DFT results

Compound  Symmetry  Case  Method  Remark  Result  lab value
MoO3  P63  ε_biax = +2.4% in the (10-10) plane  PET-OMat-S (machine-learned potential)  -  energy difference ΔE with respect to the unstrained lattice 7.248 meV atom⁻¹; direction-averaged in-plane stress σip (positive for tension) 3.560 GPa  -
Cl4Cs2F2Ge  I4/mmm  -  r2SCAN+D3(BJ)  without LO-TO splitting  highest-frequency Γ mode without LO–TO splitting 588 1/cm  -
MoNb3W2  Amm2  -  PBEsol  -  mean atomic volume 16.4 A^3/atom  -
GeS2  P63mc  in the unit cell of TiS2  r2SCAN+D3(BJ)  -  lowest Γ-point phonon frequency excluding acoustic modes (imaginary reported as negative) 32.88 1/cm  -
N  C2/c  -  HSE06+D3(BJ)  doubtful: it relaxed to a cell whose proportions differ from the given one's by over 8%  calculated smallest direct gap 9.742 eV  N2 (Pa-3): optical gap 8.5 eV (film, 6 K, VUV absorption)
hexagonal-diamond Ge  -  ε_biax = +2.4% in the (0001) plane  MS-PBEl  -  calculated Eg 0.00 eV  -
ScAl2N3  P3m1  at 12 GPa  r²SCAN  -  mean atomic volume 11.1 A^3/atom  -
Al2In3P4Sb  Imm2  -  DD-r2SCANH  -  calculated Eg 1.42 eV  -
O2SSc2  P-3m1  -4.5% uniaxial strain parallel to [0001]  PET-OMat-S+D3(BJ) (machine-learned potential)  -  lattice thermal conductivity at 300 K, averaged over x, y and z 17.47 W m-1 K-1; 300 K lattice thermal conductivity (LTC) transverse to the c axis 18.33 W m-1 K-1; κL,c(300 K) 15.73 W m-1 K-1; average lattice thermal conductivity of the isotopically pure crystal at 300 K 17.60 W m-1 K-1  -
HgMoO4  C2/c  (100) biaxial strain, ε∥ = +2.4%, ε⊥ = 0  HSE06  -  calculated smallest direct gap 3.872 eV  -
AsS3Sn  R-3  -  optB88-vdW  -  mean atomic volume 26.1 A^3/atom  -
InLiMgO3  Imm2  -  SevenNet-l3i5 (machine-learned potential)  -  mean atomic volume 10.6 A^3/atom  -
Cd4MgSeTe4  Imm2  -  r²SCAN  -  lowest Γ-point phonon frequency excluding acoustic modes (imaginary reported as negative) 30.35 1/cm  -
NbZr3N4  Pmmm  -  PET-MAD-S 1.6 (machine-learned potential)  -  enthalpy of formation -1.76 eV per atom  -
CGe7  Cm  -  r²SCAN  -  ⟨dNN⟩ (C site, 4-fold coordination) 2.118 Å  -
Cl3Si  R-3  at 8 GPa  HSE06+D3  -  dilatation ΔV/V -32.87 %  -